| Crystal | Space group | Case | Method | Result | lab value |
|---|---|---|---|---|---|
| A15 Ti3Hg | Pm-3n | - | PBE | cell length a 5.195 Å | a = 5.189 Å (γ, Cr3Si type) |
| Si2GeN4 | P2_1/m, #11 | selenium-on-nitrogen substitution (Se_N) (site 3 of 4), 1 out of 16 | PBE | cell length a 7.703 Å; b-axis length 2.981 Å; unit-cell edge length c 8.041 Å; average nearest-neighbor distance at the 3-coordinate dopant site 2.421 Å; volume change per atom 2.137 % | - |
| Ni3PtSi4 | Pm | - | r²SCAN | cell length a 5.219 Å; b-axis length 3.417 Å; unit-cell edge length c 5.707 Å | - |
| ordered Ga0.5Al0.5BN2 | P3m1, #156 | - | PBEsol | cell length a 2.862 Å; unit-cell edge length c 9.453 Å | - |
| TaWMo2 | Fm-3m, #225 | niobium-on-molybdenum substitution (Nb_Mo), 1 out of 16 | PBE | cell length a 6.409 Å; average nearest-neighbor distance at the 8-coordinate dopant site 2.796 Å; volume change per atom 0.398 % | - |
| titanium orthosilicate | P2_1, #4 | - | PBEsol | cell length a 5.588 Å; b-axis length 9.111 Å; unit-cell edge length c 5.589 Å; β (conventional cell) 120.0 deg | - |
| Ag3Sn | Pmmn, #59 | - | LDA | cell length a 4.717 Å; b-axis length 5.871 Å; unit-cell edge length c 5.072 Å; theoretical density 10.46 g/cc; average nearest-neighbor distance 2.886 Å; minimum nearest-neighbour distance 2.881 Å | a = 4.78, b = 5.968, c = 5.184 Å (diffraction, on the paper's own axes), density = 9.93 g/cm³ (Cu3Ti type (oP8)) |
| ordered MoSe0.5Te1.5 | Pmm2, #25 | bismuth-on-molybdenum substitution (Bi_Mo) (site 1 of 4), 12.5% Bi substitution | rev-vdW-DF2 | cell length a 3.475 Å; b-axis length 13.92 Å; unit-cell edge length c 6.275 Å; average nearest-neighbor distance at the 6-coordinate dopant site 2.984 Å; volume change per atom 4.615 % | - |
| ordered In0.75Ga0.25Se | Pm, #6 | tin-on-indium substitution (Sn_In) (site 1 of 3), 8.33% Sn substitution | PBE+D3(BJ) | cell length a 6.882 Å; b-axis length 3.973 Å; unit-cell edge length c 8.539 Å; average nearest-neighbor distance at the 4-coordinate dopant site 2.710 Å; volume change per atom 0.626 % | - |
| Ba3Zr2HfO9 | P-3m1, #164 | - | PBE | cell length a 5.963 Å; unit-cell edge length c 7.303 Å | - |
| Hf3S4Se2 | Cm, #8 | - | PBE+D3(BJ) | cell length a 13.35 Å; b-axis length 3.637 Å; unit-cell edge length c 8.619 Å | - |
| TiNiSi4 | R-3m, #166 | - | PBEsol | cell length a 3.642 Å; unit-cell edge length c 22.65 Å; theoretical density 4.193 g/cc; average nearest-neighbor distance 2.353 Å; minimum nearest-neighbour distance 2.284 Å | - |
| In6AlP3Sb4 | Cm | - | PBEsol | cell length a 7.577 Å; b-axis length 4.373 Å; unit-cell edge length c 25.24 Å | - |
| TaNbCN | P3m1 | - | PBEsol | cell length a 3.090 Å; unit-cell edge length c 10.59 Å | - |
| lithium hexafluorobismuthate | R-3, #148 | - | PBE | cell length a 5.382 Å; unit-cell edge length c 14.19 Å | a = 5.181, c = 13.99 Å (diffraction) |
| SnSb2S2Te2 | R3m, #160 | phosphorus-on-tellurium substitution (P_Te) (3-fold site), 1 out of 8 | rev-vdW-DF2 | cell length a 4.109 Å; unit-cell edge length c 39.23 Å; average nearest-neighbor distance at the 3-coordinate dopant site 2.650 Å; volume change per atom -2.518 % | - |